DFT results

Rb2LiIrI4Br2 (space group C2/m) | r2SCAN+SOC | V/N 35.8 Å³ per atom
As2Cd (space group I4122) | r2SCAN+rVV10 | V/N 24.9 Å³ per atom
AsGaInP (space group P-4m2), -1.5% axial strain in the [001] direction | DFT-HSE06 | V/N 24.1 Å³ per atom
SeTi (space group P63/mmc) | MACE-MPA-0 (machine-learned potential) | V/N 17.3 Å³ per atom; vs observed: volume = 17.06 Å³/atom (diffraction)
CK2N2 (space group C2/m) | MS0 | V/N 18.2 Å³ per atom
GaNb2Sb2Sn (space group P-4m2) | mBEEF | V/N 19.8 Å³ per atom
Cu4RuTi (space group F-43m) | DFT (LDA) | V/N 12.0 Å³ per atom
Sr2In2Al2Te5Se3 (space group P1) | DFT-r2SCAN | V/N 33.3 Å³ per atom
B2GaInN4 (space group I-42m), +1.6% axial strain in the [001] direction | DFT-PBEsol | V/N 9.2 Å³ per atom
Ca2FeN2 (space group C2/m) | MACE-MPA-0 (machine-learned potential) (remark: not the ground state) | V/N 15.3 Å³ per atom
MgSSeSr (space group R3m) | DFT-PBEsol | V/N 23.2 Å³ per atom
Cd2CsKPo2S (space group Cm), ε_biax = +2.4% in the (001) plane | rev-vdW-DF2 | V/N 38.5 Å³ per atom
CoGaNi2 (space group P4/mmm) | OFR2 | V/N 11.1 Å³ per atom
Ag3CuSr2Te4 (space group C222) | DFT-r2SCAN | V/N 27.1 Å³ per atom
AlCu (space group P2/m) | EAM (force field) (remark: doubtful: it relaxed to a cell whose proportions differ from the given one's by over 8%) | V/N 14.5 Å³ per atom; vs observed: AlCu (C2/m): volume = 14.03 Å³/atom (diffraction)
CuGaSeTe (space group Cc) | DFT-HSE06 | V/N 24.8 Å³ per atom